1. WNb$_{2}$C$_{3}$ (#38): PBEsol density of states within about 0.2 eV of the Fermi level 0.622 states/eV per atom, shear modulus (Hill average) 159.3 GPa, Young's modulus (Hill average) 410.2 GPa, Drude plasma energy (mean over directions) 4.383 eV, resistivity times mean free path, ρλ (mean over directions) 10.04 10⁻¹⁶ Ω m², Poisson's ratio (Hill average) 0.288
2. InGa$_{2}$AlSb$_{3}$As (#38): r²SCAN-L energy of mixing from InGa2AlSb4 and InGa2AlAs4 in the Amm2 structure 9.251 meV/atom
3. NaSrBi (#216): PET-MAD-S 1.6 (machine-learned potential) longitudinal speed of sound in a polycrystal 2.933 km/s, transverse speed of sound in a polycrystal 1.702 km/s, elastic Debye temperature 165.9 K
4. V7Cr (I4/mmm), +3% biaxial strain in the (001) plane: PET-MAD-S 1.6 (machine-learned potential) volume 13.5 Å³/atom
5. La$_{4}$S$_{2}$TeSeH$_{4}$ (#12): TPSSh theoretical smallest direct gap 2.671 eV
6. Sc$_{3}$GaAlN$_{5}$ (#160): r2SCAN volume 13.0 Å³/atom
7. K$_{2}$HfWO$_{6}$ (#225): r2SCAN lowest optical phonon at the zone centre (negative if imaginary) 116.8 cm⁻¹, mean electronic relative permittivity 4.810, long-wavelength refractive index (mean over directions) 2.193, birefringence (extraordinary less ordinary index) 0.000
8. VW2NbSi8 (P4/mmm): LDA density of states within about 0.4 eV of the Fermi level 0.273 states/eV per atom
9. CaZn$_{2}$WO$_{6}$ (#146): r2SCAN (remark: without LO-TO splitting) top optical phonon 826 cm-1
10. La$_{2}$W$_{4}$Pb$_{2}$SiGeC$_{2}$ (#107): PBEsol elastic constant C33 143.4 GPa, elastic constant C44 71.45 GPa, highest zone-centre vibration of the computed cell 710.4 cm⁻¹, energy of mixing from La2W4SiGe3C2 and La2W4Pb3SiC2 in the I4mm structure -34.75 meV/atom, Poisson's ratio (Hill average) 0.252, longitudinal speed of sound in a polycrystal 4.577 km/s
11. Sr$_{3}$CaCl$_{8}$ (#139): SevenNet-0 (machine-learned potential) energy of formation -2.54 eV/atom
12. WSnSe$_{3}$Te (#156): rVV10 (remark: without LO-TO splitting) top optical phonon 273 cm-1
13. LuTaN$_{2}$O (#42): MACE-MPA-0 (machine-learned potential) energy of formation -1.92 eV/atom
14. Sr$_{2}$LaFe$_{3}$O$_{9}$ (#164): PBEsol density of states within about 0.4 eV of the Fermi level 0.319 states/eV per atom, spin polarisation near the Fermi level -50.21 %, largest spin moment on one atom 2.610 μB; vs experimental value: Sr2LaFe3O9 (P-3c1): ordered moment 3.28 μB (for Fe, 5 K, neutron powder diffraction)
15. Mg2Si (Fm-3m), -1% biaxial strain in the (001) plane: r2SCAN theoretical band gap 0.38 eV; vs experimental value: unstrained Mg2Si (antifluorite, Fm-3m): band gap 0.77 eV (0 K)
16. Ga4NAs2Sb (I-42m): PET-OMat-S (machine-learned potential) volume 21.2 Å³/atom